PBEsol run on MoSTe [F-43m] finished: cell volume per atom = 22 Å³ per atom
PBEsol run on Co2PSb [P-6m2] finished: DOS within ~0.2 eV of EF = 0.659 states/eV per atom, mean Fermi velocity ⟨vF⟩ = 4.489 10⁵ m/s
r2SCAN run on Pb2TiZrO6 (lead titanium zirconium oxide) [Pmm2] (remark: doubtful) finished: average electron effective mass = 1.25 m_e
PBE run on tetragonal HfO2, -3.6% equibiaxial strain in (001) finished: theoretical smallest direct gap = 4.620 eV; vs experiment: unstrained HfO2 (monoclinic, P21/c): smallest direct gap 5.61 eV (powder, 300 K, diffuse reflectance)
PBE run on TiGeO4 [F-43m] finished: cell volume per atom = 23 Å³ per atom
PBE+D3(BJ) run on ReMoS2Se2 [P-6m2], -1.5% uniaxial deformation along [11-20] finished: theoretical band gap Eg = 0.0 eV
rev-vdW-DF2 run on CrPS4 [C2/m], FM state finished: heat of formation = -0.5 eV per atom
PET-OMat-S (machine-learned potential) run on TaSe2 (tantalum selenide), freestanding sheet finished: lowest zone-center optical phonon frequency (negative if imaginary) = 135.7 cm⁻¹
LDA run on WMoS4 [P-6m2] finished: hole effective mass (harmonic mean over directions) = 0.685 m_e
PET-OMAD-S (machine-learned potential) run on rock-salt ScS, -1.5% equibiaxial strain in (110) finished: cell volume per atom = 17 Å³ per atom; vs experiment: unstrained ScS (Fm-3m): volume 17.23 Å³/atom (diffraction)
PBEsol run on In4AlAs5 (indium aluminum arsenide) [Cm] finished: shortest In–X distance (X in the first shell) = 2.624 Å, distance from In to its farthest first-shell neighbor = 2.645 Å
PET-OMAD-S (machine-learned potential) run on chalcopyrite GaAgS2 [I-42d], -1% equibiaxial strain in (001) finished: ΔE vs. the undeformed cell = 0.854 meV atom⁻¹, average in-plane normal stress (+ tensile, − compressive) = -0.677 GPa